We ran r²SCAN on tetragonal BaSbPO2 (P4/mmm) and found that its elastic constant C33 is 185.3 GPa, its elastic constant C44 is 41.06 GPa, its Poisson's ratio ν_H in the Hill approximation is 0.238, its longitudinal wave speed c_L in a polycrystal is 5.407 km/s, its transverse wave speed c_T in a polycrystalline solid is 3.170 km/s and its Debye temperature (elastic) is 397.2 K. We ran GW (G0W0@PBE) on rhombohedral Al2GaScO6 (R3) and found that its calculated direct band gap is 6.234 eV. We ran PBE+D3(BJ) on hexagonal MoVS2Se2 (P-6m2) (biaxially strained by +2.4% in the (0001) plane, cell otherwise fixed) and found that its electronic DOS in a window of about ±0.2 eV centered on the Fermi energy is 0.188 states/eV per atom, its spin polarization near the Fermi level is -25.07 %, its largest single-site spin moment (m_max) is 0.886 μB, its total energy per atom referenced to zero strain is 13.79 meV per atom and its mean in-plane stress σ_∥ (positive = tensile) is 4.992 GPa. We ran rev-vdW-DF2 on RuPI (P-6m2) and found that its enthalpy of formation is 0.16 eV per atom. When rhombohedral GaInO3 (R-3) (-2% (0001) biaxial strain) is calculated with GGA-PBE, the lowest zone-center optical phonon frequency (negative if imaginary) is 126.5 cm⁻¹. We ran r²SCAN on rhombohedral ordered Mg0.25Cd0.5Zn0.25O (R3m) and found that its CBM effective mass is 0.17 m0. When orthorhombic ZrF4 (Ccce) (under an applied pressure of 6 GPa) is calculated with r²SCAN+D3(BJ) (remark: doubtful), the CBM effective mass is 3.14 m0. We ran r²SCAN on trigonal Al2LuYO6 (P-3m1) (biaxially strained by +2% in the (10-10) plane, cell otherwise fixed) and found that its CBM effective mass is 0.39 m0. We ran PET-OMAD-S (machine-learned potential) on cubic IrSi (Pm-3m) and found that its atomic volume is 13.1 Å3/atom. In experiments on IrSi (Pnma), the volume is 13.99 Å³/atom (diffraction). We ran DFT-LDA on cubic Te (Pm-3m) and found that its electronic DOS g(E_F) is 0.567 states/eV per atom and its average v_F is 15.78 10⁵ m/s. When tetragonal ordered SrHf0.5Zr0.5O3 (P4/mmm) is calculated with LAK, the enthalpy of formation is -3.68 eV per atom. We ran GGA-PBEsol on orthorhombic AuCsTe (Pmma) (remark: doubtful) and found that its unit cell dimension a is 5.924 Å, its d_min(Au–first shell) is 2.613 Å and its longest Au bond length in the first coordination shell is 2.613 Å. In experiments on it, a = 6.211, b = 5.327, c = 7.172 Å (diffraction, on the paper's own axes). We ran DFT-LDA on monoclinic ordered Ta0.5Nb0.5C (C2/m) and found that its atomic volume is 10.9 Å3/atom. We ran MACE-MPA-0 (machine-learned potential) on rhombohedral Co2RhPt (R-3m) and found that its enthalpy of formation is 0.02 eV per atom. We ran GGA-PBE on Ba2GaTaO6 (P4/mmm) (+2.4% biaxial strain in the (100) plane) and found that its calculated energy gap is 1.27 eV. We ran GGA-PBEsol on orthorhombic ordered AlTe0.25Se0.25S0.5 (Fmm2) (remark: doubtful: it relaxed to a cell whose proportions differ from the given one's by over 8%) and found that its calculated energy gap is 0.00 eV. When CsCl (Pm-3m) (-4.5% biaxial strain in the (110) plane, other dimensions held) is calculated with DFT-LDA, the lowest zone-center optical phonon frequency (negative if imaginary) is 124.0 cm⁻¹ and the direction-averaged optical dielectric constant is 3.371. In the lab, unstrained CsCl (Pm-3m) shows an electronic permittivity of 2.6 (square of refractive index). We ran DFT-LDA on ZrO2 (Pca21) (+1% biaxial strain in the (001) plane) (remark: doubtful) and found that its CBM effective mass is 1.87 m0. We ran SevenNet-l3i5 (machine-learned potential) on trigonal ordered InSb0.75As0.25 (P3m1) and found that its atomic volume is 34.7 Å3/atom. We ran PET-OMat-S (machine-learned potential) on YScTaNbO8 (P2) (-2.4% uniaxial strain along [001]) and found that its total energy per atom referenced to zero strain is 4.513 meV per atom and its longitudinal stress in uniaxial tension (+) or compression (−) is -4.727 GPa. When NaLiTa2O4 (P-3m1) is calculated with GGA-PBE, the Debye temperature (elastic) is 510.8 K. We ran DFT-LDA on tetragonal ordered Ga0.8Al0.2As (I-4m2) and found that its K_0 is 74 GPa. We ran WC on tetragonal Ba2S3 (I4_1md) (uniaxial [001] strain of +4.5%) and found that its CBM effective mass is 0.60 m0. We ran PET-MAD-S 1.6 (machine-learned potential) on trigonal ordered Cd0.5Hg0.5S (P3m1) (+0.8% (10-10) biaxial strain) and found that its atomic volume is 25.9 Å3/atom. When triclinic CuC2N2S2 (P-1) is calculated with PBE+D3(BJ), the longest C bond length in the first coordination shell is 1.182 Å. We ran GGA-PBE on CoNiIn (P3m1) (+3% biaxial strain in the (0001) plane, other dimensions held) and found that its electronic DOS in a window of about ±0.2 eV centered on the Fermi energy is 1.022 states/eV per atom, its spin polarization near the Fermi level is -50.41 % and its largest single-site spin moment (m_max) is 1.173 μB. We ran r²SCAN on monoclinic CoLiF4 (P2_1/c) (remark: not the ground state) and found that its atomic volume is 10.6 Å3/atom. When CoLiF4 (P21/c) is measured, the volume is 10.61 Å³/atom (diffraction). When rhombohedral ordered Sn0.75Si0.25O2 (R-3) is calculated with vdW-DF2, the m_h* (harmonic average over directions) is 2.531 m0. We ran MACE-MPA-0+D3(BJ) (machine-learned potential) on NaAlAsI (Fmmm) (-0.5% biaxial strain in the (010) plane) and found that its atomic volume is 25.7 Å3/atom. We ran HSE on cubic MnTe (Fm-3m) and found that its net spin moment is 2.48 μB/atom. When orthorhombic Ta2O5 (Pmm2) is calculated with GGA-PBE, the atomic volume is 12.7 Å3/atom. In experiments on Ta2O5 (Pmmm), the volume is 12.73 Å³/atom (diffraction). When tetragonal Ga4Sb3Bi (P-4m2) is calculated with PBE+D4, the enthalpy of formation is -0.05 eV per atom.